First-principles data

Within DFT (PBEsol), AlAg₂BSe₄ (No. 82) is found to have a volume of 21.3 Å^3/atom.

Zr₄GeSi (No. 124) was studied in DFT (r2SCAN), where its volume equals 19.7 Å^3/atom.

H4NF (P-43m) was studied in rVV10, where its volume equals 5.9 Å^3/atom. Experimentally, H4NF (P63mc) has a volume of 10.17 Å³/atom (diffraction).

Within PET-OMat-S (machine-learned potential), In₇Mg₂ (No. 162) is found to have a volume of 26.0 Å^3/atom.

Ni₂Mn (No. 141) was studied in DFT (PBEsol), where its volume equals 11.0 Å^3/atom.

Within MACE-MPA-0 (machine-learned potential), GaAlNiCoIr₂Hf₂ (No. 24) (remark: doubtful: it relaxed to a cell whose proportions differ from the given one's by over 8%) is found to have a volume of 15.0 Å^3/atom.

BiInO₄ (No. 65) was studied in DFT (PBEsol), where its volume equals 13.5 Å^3/atom.

Within DFT (PBEsol), Cs₄AsI (No. 12) is found to have a volume of 56.0 Å^3/atom.

La₃BaTeS₃ (No. 74) was studied in SevenNet-l3i5 (machine-learned potential), where its volume equals 29.4 Å^3/atom.

Within DFT (r2SCAN), Cr₂Nb₂V₂Ti (No. 12) is found to have a volume of 14.6 Å^3/atom.

Within DFT-LDA, CrS2 (R3m) is found to have a volume of 15.0 Å^3/atom.

W2S3Te (P2/m) was studied in rev-vdW-DF2, where its volume equals 19.8 Å^3/atom.

Al₃Fe (No. 136) was studied in SevenNet-0 (machine-learned potential), where its volume equals 15.6 Å^3/atom.

Within EAM (force field), Au4Ag (C2/m) (remark: doubtful) is found to have a volume of 16.8 Å^3/atom.

CsCaI3 (R-3c) was studied in PET-OMat-S (machine-learned potential), where its volume equals 47.7 Å^3/atom.

PbSnCrHf₆ (No. 174) was studied in OFR2, where its volume equals 20.7 Å^3/atom.

Within EAM (force field), Ni₅Co (No. 123) is found to have a volume of 11.3 Å^3/atom.

Within hybrid DFT (HSE06), Lu4SeS3 (Pm-3m) is found to have a volume of 20.1 Å^3/atom.

Within DFT (PBEsol), VNbC (No. 12) is found to have a volume of 12.4 Å^3/atom.

Within DFT (r2SCAN), ZrHf₃N₄O₂ (No. 38) is found to have a volume of 17.3 Å^3/atom.

Within DFT (r2SCAN), BaCaRh6Ge4 (P6/mmm) is found to have a volume of 17.7 Å^3/atom.

Within PET-OMAD-S (machine-learned potential), VNb₅ (No. 12) is found to have a volume of 16.8 Å^3/atom.

Within PET-MAD-S 1.6 (machine-learned potential), Nb8Au (I4/mmm) is found to have a volume of 18.1 Å^3/atom.

Within PET-OMAD-S (machine-learned potential), BaSbAs (No. 156) (remark: doubtful) is found to have a volume of 31.2 Å^3/atom.

Ga₂S₂Te (No. 109) was studied in DFT (PBEsol), where its volume equals 25.1 Å^3/atom.

Within DFT (PBEsol), GaInO₃ (No. 169) is found to have a volume of 15.8 Å^3/atom. Measurements on GaInO3 (P63/mmc) find a volume of 11.42 Å³/atom (diffraction).

Within rigid-ion Morse (force field), SnO₂ (No. 194) is found to have a volume of 29.0 Å^3/atom. Experiment gives SnO2 (P42/mnm) a volume of 11.91 Å³/atom (diffraction).

Within DFT (PBEsol), KGeNO (No. 29) is found to have a volume of 15.1 Å^3/atom.

GaCu₃Ca₂ (No. 194) was studied in DFT (r2SCAN), where its volume equals 17.7 Å^3/atom.

Within DFT (PBEsol), La2MnGaO6 (R-3) is found to have a volume of 11.7 Å^3/atom.

Within DFT (PBEsol), AuPtMg₂Ba (No. 107) is found to have a volume of 23.3 Å^3/atom.

MgSc4Ag5 (P4/mmm) was studied in r2SCAN+D3(BJ)-ATM, where its volume equals 19.3 Å^3/atom.